## (SF6)(F2) in R-3
r2SCAN+rVV10 results
volume: 12.8 Å³ per atom

## BaLa₂O₄ in Fd-3m, No. 227
r2SCAN+rVV10 results
volume: 20.4 Å³ per atom

## Y₃As₅O₁₂ in I-43m, No. 217
HSE06 results
volume: 14.5 Å³ per atom

## KW19N30 in P-62m
r2SCAN results
volume: 11.7 Å³ per atom

## Zr₆MnBi₂ in P-62m, No. 189
r2SCAN results
volume: 22.7 Å³ per atom

## zirconium diarsenide in Pnnm, No. 58
r2SCAN results
volume: 19.8 Å³ per atom
measured: ZrAs2 (Pnma): volume = 18.87 Å³/atom (diffraction)

## Mg7Zn3Ni5O15 in Imm2
HSE06 results
volume: 9.3 Å³ per atom

## Co₂Ni₅Al in P4/mmm, No. 123
r2SCAN results
volume: 10.8 Å³ per atom

## Ti₂Ir₂PtZn in C2/m, No. 12
PBEsol results
volume: 14.4 Å³ per atom

## La₂TbAu₂As₄ in C2/m, No. 12
LDA results
volume: 23.5 Å³ per atom

## Al₇Te₁₀ in R32, No. 155
r2SCAN+rVV10 results
volume: 32.1 Å³ per atom

## KTaSi2O7 in P4bm
r2SCAN results
volume: 14.0 Å³ per atom

## In₃AlN₄ in Pmn2₁, No. 31
r2SCAN results
volume: 14.1 Å³ per atom

## Ge2Sb2Te3 in R-3m
r2SCAN+rVV10 results
volume: 28.2 Å³ per atom

## Li₅Mo₇N₁₂ in Cmc2₁, No. 36
r2SCAN results
volume: 9.4 Å³ per atom

## Li₂TaVO₆ in R3, No. 146
r2SCAN+rVV10 results
volume: 9.8 Å³ per atom

## NaPb8Sn18Te27 in Fm-3m
r2SCAN results
volume: 33.0 Å³ per atom

## Zr₉GeTe₁₅ in P3m1, No. 156
r2SCAN results
volume: 30.8 Å³ per atom

## Na₈GdGa₆Ge₅O₂₄(CH₄)(BH₄) in P2, No. 3
r2SCAN results
volume: 14.8 Å³ per atom

## Hf3TeSe in I4mm
r2SCAN+rVV10 results
volume: 22.6 Å³ per atom

## Al₂Cr₄O₉ in P-3c1, No. 165
HSE06 results
volume: 9.2 Å³ per atom

## AsSe₂ in C2, No. 5
r2SCAN+rVV10 results
volume: 26.5 Å³ per atom

## GeSi7C8 in P3m1
r2SCAN results
volume: 10.5 Å³ per atom

## LiMg₄GaF₁₂ in I4₁md, No. 109
r2SCAN results
volume: 10.7 Å³ per atom

## NaInGeSe₄ in I-4, No. 82
r2SCAN+rVV10 results
volume: 27.5 Å³ per atom

## U₂Co₃Be in P6₃/mmc, No. 194
PBEsol results
volume: 12.8 Å³ per atom

## TiTaB₂ in Amm2, No. 38
r2SCAN results
volume: 10.9 Å³ per atom

## EuIn15Te7Se16I in P1
r2SCANh results
volume: 36.1 Å³ per atom

## Tl₂In₂SiSe₆ in I4/mcm, No. 140
r2SCAN+rVV10 results
volume: 28.7 Å³ per atom

## Zr3Ta2N6 in R-3m
r2SCAN results
volume: 12.4 Å³ per atom

## Co₈NiCu₆ in P3m1, No. 156
r2SCAN results
volume: 11.0 Å³ per atom

## Mg₅Zn₂O₇ in R-3m, No. 166
HSE06 results
volume: 9.4 Å³ per atom